DFT results

Within GFN1-xTB (tight binding), Ge5Si9 (C2) (biaxial ε∥ = +1.6%, (001) plane) (remark: doubtful: the gap is so narrow that the bands may be inverted) is found to have a hole mass (harmonic mean over directions) of 0.250 m_e.
Within PBE0, GeSi7 (P-4m2) (biaxial ε∥ = -3%, (001) plane) is found to have a calculated band gap of 1.5 eV.
FeAl3Co4 (P4/mmm) (biaxial ε∥ = +2%, (100) plane) was studied in DFT (LDA), where its net magnetic moment equals 0.7 μB/atom.
Within rev-vdW-DF2, WMo3O12 (Pm) is found to have a hole mass (harmonic mean over directions) of 1.739 m_e.
HgZn5Te6 (Cm) was studied in DFT (LDA), where its mean electron effective mass equals 0.07 m_e.
Within HSE06@PBE, Ba2SrSn3O9 (P4/mmm) (+3% biaxial strain in the (001) plane) is found to have a calculated smallest direct gap of 2.771 eV.
Within DFT (PBE), Zn2SSe (P63mc) (biaxial ε∥ = +3%, (0001) plane) is found to have an energy relative to the unstrained cell of 14.54 meV/atom and a mean in-plane stress, positive in tension of 3.518 GPa.
MnZnTe2 (P-4m2) (-1.5% biaxial strain in the (001) plane) was studied in DFT (PBEsol), where its mean electron effective mass equals 0.64 m_e.
Within DFT (PBEsol), ScAl2GaO6 (R3) is found to have a volume of 10 Å³/atom.
Within PBE+D3(BJ), In2SeS (R3m) (remark: without LO-TO splitting) is found to have a highest zone-center phonon frequency of 261 cm-1.
Within DFT (LDA), CuNiCo (P3m1) is found to have a lattice constant a of 2.435 Å, a lattice constant c of 6.026 Å, a density of 9.724 g/cm³, a mean distance to the nearest neighbour of 2.407 Å, a shortest distance from Ni to its first shell of neighbours of 2.393 Å and a longest distance from Ni to its first shell of neighbours of 2.479 Å.
Ni2PtMn3Sb3 (P3m1) was studied in SevenNet-0 (machine-learned potential), where its elastic constant C44 equals 22.26 GPa.
Within DFT (r2SCAN), Au3In4Sn2 (P-3m1) is found to have a lattice constant a of 4.654 Å, a lattice constant c of 11.62 Å, a density of 9.813 g/cm³, a mean distance to the nearest neighbour of 2.856 Å, a shortest distance from Sn to its first shell of neighbours of 2.873 Å and a longest distance from Sn to its first shell of neighbours of 2.880 Å.
Within DFT (r2SCAN), Cd2SSe (P-6m2) (biaxial ε∥ = +1.2%, (0001) plane) is found to have an energy relative to the unstrained cell of 2.185 meV/atom and a mean in-plane stress, positive in tension of 1.468 GPa.
Within DFT (r2SCAN), Mn (Im-3m) is found to have a density of states within about 0.2 eV of the Fermi level of 1.965 states/eV per atom, a mean Fermi velocity of 2.357 10⁵ m/s, a spin polarisation near the Fermi level of 78.01 % and a largest spin moment on one atom of 1.219 μB. As measured, Mn (γ) has an ordered moment of 2.4 μB (for Mn, antiferromagnetic).
Co2Fe3 (I4/mmm) was studied in EAM (force field) (remark: without LO-TO splitting), where its highest zone-center phonon frequency equals 283 cm-1.
Within DFT (PBEsol), In5PAs4 (Cm) is found to have a volume of 28 Å³/atom.
Within optB88-vdW, PtNi (R-3m) is found to have a density of states within about 0.2 eV of the Fermi level of 1.524 states/eV per atom, a mean Fermi velocity of 3.197 10⁵ m/s, a spin polarisation near the Fermi level of -66.60 % and a largest spin moment on one atom of 0.772 μB. When Ni0.5Pt0.5 (alloy, Fm-3m) is measured, the ordered moment is 0.28 μB (for Ni, magnetic diffuse neutron scattering).
In3GaO6 (Pm) (+2% [100] uniaxial strain) was studied in optB88-vdW (remark: doubtful), where its hole mass (harmonic mean over directions) equals 2.059 m_e.
Al2PtRh (P4/mmm) was studied in DFT (r2SCAN), where its volume equals 14 Å³/atom.
NbRuHfN3 (Imm2) (at a pressure of 16 GPa) was studied in DFT (PBEsol), where its calculated band gap equals 0.0 eV.
Within DFT (r2SCAN), Al6PAs3Sb2 (Pmm2) is found to have a calculated band gap of 1.1 eV.
Within DFT (PBE), a 2D sheet of WSeTe (+1.5% uniaxial strain along the shortest lattice vector) is found to have a transverse strain in the plane of -0.463 %.
Within DFT (r2SCAN), half-Heusler ScAuSn (F-43m) (+1.5% uniaxial strain along [001]) is found to have an energy relative to the unstrained cell of 1.548 meV/atom and a uniaxial stress, positive in tension of 1.462 GPa.
TiHfN2 (P-6m2) was studied in DFT (PBEsol), where its volume equals 10 Å³/atom.
CuNi2Co5 (P3m1) (at the lattice parameters of Co5Ag2Cu) was studied in DFT (r2SCAN), where its calculated band gap equals 0.0 eV.
A 2D sheet of GeBi2Te4 was studied in vdW-DF2, where its calculated smallest direct gap equals 1.085 eV.
Ga2PSb (P-4m2) was studied in DFT (r2SCAN), where its elastic constant C33 equals 111.1 GPa, its elastic constant C44 equals 52.75 GPa, its Poisson's ratio (Hill average) equals 0.239, its Vickers hardness (empirical estimate) equals 6.513 GPa, its longitudinal speed of sound in a polycrystal equals 5.032 km/s and its transverse speed of sound in a polycrystal equals 2.946 km/s.
Within DFT (PBEsol), ZrSi4C3Ge2 (R3m) (at a pressure of 9 GPa) (remark: doubtful: the cells may differ in a second way, such as a distortion that only some of them made, so their differences needn't come from the stated change) is found to have a change in volume of -6.583 %.
SnGe2O6 (C2) (biaxial ε∥ = +2%, (010) plane) was studied in GW (G0W0@PBE), where its calculated band gap equals 4.7 eV.
Sn3ZrSe8 (P-3m1) (biaxial ε∥ = +1.5%, (0001) plane) was studied in DFT (LDA), where its volume equals 25 Å³/atom.
Within DFT (PBEsol), NbVCN (P4/mmm) (biaxial ε∥ = -1.2%, (001) plane) is found to have a density of states within about 0.2 eV of the Fermi level of 0.516 states/eV per atom, a mean Fermi velocity of 5.492 10⁵ m/s, an energy relative to the unstrained cell of 7.577 meV/atom and a mean in-plane stress, positive in tension of -10.66 GPa.